DFT results

CaZn2GaAl (I-4m2) / r2SCAN / phonon contribution to the basal-plane electrical resistivity at 300 K: 9.373 μΩ-cm / phonon-limited resistivity along the c axis at 300 K: 13.63 μΩ-cm / electron-phonon coupling constant λ: 0.385 / average distance an electron travels between collisions at 300 K: 11.70 nm
VZn2O4 (C2/m) / MACE-MPA-0 (machine-learned potential) (remark: without LO-TO splitting) / highest Γ-point phonon frequency: 649 cm-1
Y4CS2 (Cmmm) / MS-B86bl (remark: doubtful: it includes the strain energy of another functional's geometry) / heat of formation: -1.36 eV atom⁻¹
Ba2SrO3 (Cmcm), at 4.5 GPa / HSE06 / calculated lowest direct bandgap: 4.062 eV
B20 NiSi (P2_13), -2% biaxial strain in the (001) plane / MACE-MPA-0 (machine-learned potential) / mean atomic volume: 11.0 Å³/atom [lab value: unstrained NiSi (Pnma): volume 12.10 Å³/atom (diffraction)]
AlTi2Mo (Fm-3m) / HSE06 / calculated VBM–CBM gap: 0.00 eV
AlNb (Fd-3m), on the lattice of WAl / r2SCAN / density of states within about 0.2 eV of the Fermi energy: 0.712 states/eV per atom / average Fermi velocity: 4.218 10⁵ m/s
Al6P5As (C222) / BEEF-vdW / mean atomic volume: 21.3 Å³/atom
CuC4N3 (Ima2) / r2SCAN+D3(BJ) (remark: doubtful: it relaxed to a cell whose proportions differ from the given one's by over 8%) / heat of formation: 0.39 eV atom⁻¹
ZrS3 (P2_1/m), -3.6% biaxial strain in the (001) plane / LDA / mean atomic volume: 18.5 Å³/atom
MgCaSe2 (Cmcm) / HSE06 / calculated VBM–CBM gap: 3.11 eV
In6P3SbAs2 (C2/m) / r2SCAN / polycrystalline transverse sound velocity: 2.233 km/s / θ_D from the mean sound velocity: 262.5 K
Pd2GeSb (Pmc21) / PBEsol / heat of formation: -0.42 eV atom⁻¹
Al2Co3Zr (P4/mmm) / r2SCAN (remark: without LO-TO splitting) / highest Γ-point phonon frequency: 391 cm-1
ScLiC (F-43m), +2% uniaxial strain along [111], other dimensions held / PBEsol (remark: doubtful) / static k value: 18.9
BaHfF6 (R-3m) / HSE06+BSE / lowest direct exciton binding energy: 2.571 eV / lowest bright exciton energy: 7.150 eV / 589 nm refractive index with excitonic contributions included: 1.607